When Li3LuAs2 in P-3m1 is calculated with hybrid DFT (HSE06), the theoretical minimum vertical gap between the valence and conduction bands is 1.96 eV.
We ran HSE06+D3 on CdHSBr in P6_3mc and found that its theoretical minimum vertical gap between the valence and conduction bands is 3.75 eV, its crystal density is 4.44 g/cm3 and its formation energy with respect to competing phases is 23 meV per atom.
We ran DFT (PBEsol) on LiBeSb in F-43m and found that its theoretical minimum vertical gap between the valence and conduction bands is 2.02 eV.
When Bi2SnS4 in R-3m is calculated with hybrid DFT (HSE06), the theoretical minimum vertical gap between the valence and conduction bands is 1.12 eV.
We ran hybrid DFT (HSE06) on BAsO3 in P2_1 and found that its theoretical minimum vertical gap between the valence and conduction bands is 5.84 eV.
We ran r2SCAN+rVV10 on TaNbNF7 in Ima2 and found that its theoretical minimum vertical gap between the valence and conduction bands is 2.56 eV.
We ran hybrid DFT (HSE06) on SrInGaO4 in I-4 and found that its theoretical minimum vertical gap between the valence and conduction bands is 3.78 eV, its crystal density is 4.95 g/cm3 and its formation energy with respect to competing phases is 187 meV per atom.
When cubic perovskite RbCaF3 is calculated with hybrid DFT (HSE06), the theoretical minimum vertical gap between the valence and conduction bands is 8.90 eV. In the lab, RbCaF3 (Pm-3m) shows a band gap of 10.9 eV.